cubic NZr, at 5 GPa by MS2 → mean atomic volume 12 Å^3/atom [measured: NZr (Fm-3m) at ambient pressure: volume = 11.99 Å³/atom (diffraction)]
TaW3 (Cmmm) by EAM (force field) → lowest optical phonon frequency at Γ (imaginary shown as negative) 78.12 cm-1
SnHgS2 (P-4m2) by PET-OMAD-S (machine-learned potential) → mean atomic volume 29 Å^3/atom
AgTi2 (I4/mmm), -1.5% biaxial strain in the (001) plane by DFT (PBEsol) → mean atomic volume 16 Å^3/atom
Pt, +3% biaxial strain in the (001) plane by SevenNet-l3i5 (machine-learned potential) → strain energy 13.12 meV/atom, mean in-plane stress (negative in compression) 4.067 GPa
CaSr3 (Pm-3m) by DFT (PBE) (remark: doubtful: the average over energy may be far from the value at the Fermi level itself, and can even change the other way) → DOS near EF (about ±0.4 eV) 1.243 states/eV per atom
Si4TaW (P4/mmm) by DFT (PBEsol) → phonon contribution to the basal-plane electrical resistivity at 300 K 11.11 μΩ·cm, ρph(300 K) along c 39.41 μΩ·cm, e-ph coupling constant 0.181, electron mean free path (EMFP) at 300 K 15.87 nm
CuAu-ordered Ga2AsSb (P-4m2) by DFT (PBEsol) → lattice parameter a 4.167 Å, c lattice constant 5.896 Å, theoretical density 5.452 g/cm3, mean NN distance 2.524 Å
zinc-blende BeSe (F-43m), at 12 GPa by DFT (PBEsol) → lattice parameter a 4.930 Å, theoretical density 4.878 g/cm3, mean NN distance 2.135 Å, shortest Se–neighbor distance in the first coordination shell 2.135 Å, largest Se–ligand distance in the first coordination shell 2.135 Å, volumetric change -11.22 % [measured: BeSe (sphalerite, F-43m) at ambient pressure: a = 5.139 Å (298 K), density = 4.315 g/cm³]
2H-SnS2 (P-3m1), -1.5% biaxial strain in the (0001) plane, other dimensions held by PET-OMAD-S+D3(BJ) (machine-learned potential) → strain energy 5.208 meV/atom, mean in-plane stress (negative in compression) -2.735 GPa
wurtzite BP (P63mc) by GFN1-xTB (tight binding) → effective mass of electrons 0.54 m_0 [measured: BP (zincblende, F-43m): electron mass = 0.67 m_e (300 K)]
SnGeSi4 (I-4m2) by PET-OMAD-S (machine-learned potential) → elastic stiffness constant C44 45.79 GPa, Poisson's ratio from the Hill-averaged bulk and shear moduli 0.284, HV (empirical estimate) 5.626 GPa, polycrystalline longitudinal sound velocity 5.749 km s⁻¹, vt (polycrystal) 3.159 km s⁻¹, elastic-constant Debye temperature TD 371.3 K